Computed values

Fe3NiZnB4 [Imm2] by r²SCAN -> largest atomic moment 2.06 μB, magnetisation 0.84 T, size of the spin polarisation at Fermi level 28 %, lead of parallel spins over the best other order 8.7 meV per magnetic atom
NiCoFe4O8 [R3m] by r²SCAN+U -> net moment 0.6 μB/atom; vs observed: Co0.5Ni0.5Fe2O4 (cubic spinel, Fd-3m): saturation moment per atom = 0.3471 μB (nanostructure, 10 K, vibrating sample magnetometry)
hexagonal intermetallic CaAg [P63/mmc, No. 194] by r²SCAN -> theoretical band gap 0.0 eV
hexagonal Ca3ReN3 (calcium rhenium nitride) [P63/m, No. 176] by r²SCAN -> density 4.84 g/cm³, energy above competing phases 70 meV/atom, cohesive energy 4.95 eV/atom, states at Fermi level 0.31 per eV per atom
Ruddlesden–Popper Ti3La2K2O10 by HSE -> theoretical least direct gap 3.75 eV
cubic intermetallic ZrPd2Zn [Fm-3m, No. 225], compare: structure by PBEsol against the same structure -> energy in PBEsol above the lower structure in its try's report 44 meV per atom
trigonal Na3YV2O8 (sodium yttrium vanadium oxide) [P-3m1, No. 164] by r²SCAN+rVV10 -> net moment 0.0 μB/atom
cubic K3SbS4 [I-43m, No. 217] by G0W0@r²SCAN (with r²SCAN's spin-orbit coupling added) -> theoretical least direct gap by G0W0 with spin-orbit coupling 4.48 eV, theoretical excess of the least direct gap over the band gap by G0W0 with spin-orbit coupling 0.21 eV
rhombohedral SrIn2As2 (strontium indium arsenide) [R-3m, No. 166] by GGA-PBE -> volume 29 Å³/atom
hexagonal intermetallic CeNi2Pt3 [P6/mmm, No. 191] by GGA-PBE -> shear modulus 78.3 GPa, Young's modulus 204 GPa
tetragonal BaPtSi3 (barium platinum silicide) [I4mm, No. 107] by r²SCAN -> energy of formation -0.6 eV/atom
triclinic NbCl5 (niobium chloride) [P-1, No. 2], gap: HSE06, wavelength: 589, thickness: 500 by r²SCAN+rVV10 with independent particles and HSE06's gap, at long wavelengths -> long-wave refractive index by independent particles 2.12, long-wave birefringence by independent particles 0.190
Zr2OsPt [Cmcm], no spin by r²SCAN -> volume 18 Å³/atom
tetragonal CaHF [P4/nmm, No. 129] by r²SCAN -> net moment 0.0 μB/atom
hexagonal AgF (silver fluoride) [P63/mmc, No. 194] by r²SCAN -> energy of formation -1.1 eV/atom; vs observed: AgF (NaCl type, Fm-3m): formation enthalpy = -48.5 kcal/mol (298 K)
orthorhombic LaYMn2O6 (lanthanum yttrium manganese oxide) [Pmc21, No. 26], double counting: following, kelvin: 600 by PBEsol+DMFT at 600 K, paramagnetic -> gap of the paramagnet by DMFT 1.1 eV, paramagnet's largest lasting local moment along one axis by DMFT 3.9 μB, largest instantaneous local moment along one axis by DMFT 3.97 μB